DFT results

* AlY (Pm-3m, #221): DFT (PBEsol) volume 23 Å3/atom
* B2 AlIr (Pm-3m, #221), molybdenum at the iridium position, 25% Mo substitution: rSCAN electronic DOS in a window of about ±0.4 eV centered on the Fermi energy 0.603 states/eV per atom
* Mo4Nb5 (P-3m1, #164): r2SCAN+SOC (remark: doubtful: it includes the strain energy of another functional's geometry) ΔH_f -0.1 eV per atom
* AlGaMgO4 (C2/m, #12), neutral gallium-site vacancy, simulation box of 42 atoms: hybrid DFT (HSE06) calculated largest E_g near the Fermi energy 3.953 eV, calculated energy gap between occupied and unoccupied states 0.533 eV, net magnetic moment of the simulation cell (spin only) 3 Bohr magnetons, maximum local spin moment 0.654 Bohr magnetons
* AgPSe (100) (Pnma, #62), 6.1 Å slab: MS-PBEl (remark: doubtful: it includes the strain energy of another functional's geometry) surface energy γ 0.1 J/m2
* Cd4ZnTe5 (Cm), neutral Cd vacancy (site 1 of 4), 30-atom cell, from the pure elements: PET-OMAD-S (machine-learned potential) formation energy E_f 2.2 eV
* Rh5Pt3 (P4/mmm): optB88-vdW electronic DOS in a window of about ±0.2 eV centered on the Fermi energy 1.694 states/eV per atom
* triclinic S2SbTl: DFT (PBEsol) unit-cell parameter a 6.062 angstrom, lattice parameter b 6.274 angstrom, lattice constant c 11.68 angstrom [experiment: a = 6.123, b = 6.293, c = 11.838 Å (on the paper's own axes)]
* BaNaO6Ta2 (C2/m, #12), sulfur at the oxygen position (site 2 of 2), substituted fraction x = 1/18: DFT (r2SCAN) energy of substitution 3.9 eV
* O4SnSr2 (Fddd, #70): DFT (r2SCAN) mass density 4.808 g/cm3, average distance from each atom to its closest neighbor 2.113 angstrom, unit-cell parameter a 6.841 angstrom, lattice parameter b 11.02 angstrom, lattice constant c 13.12 angstrom, average nearest-neighbor distance around Sn (CN = 4) 1.967 angstrom
* Zr2TiCo6P6 (Fmmm): SevenNet-0 (machine-learned potential) volume 13 Å3/atom
* GaGeMn2 (110) (I4mm, #107), 5.7 Å slab: DFT (r2SCAN) electronic DOS in a window of about ±0.2 eV centered on the Fermi energy 0.514 states/eV per atom, spin polarization near the Fermi level -6.30 %, maximum local spin moment 3.976 Bohr magnetons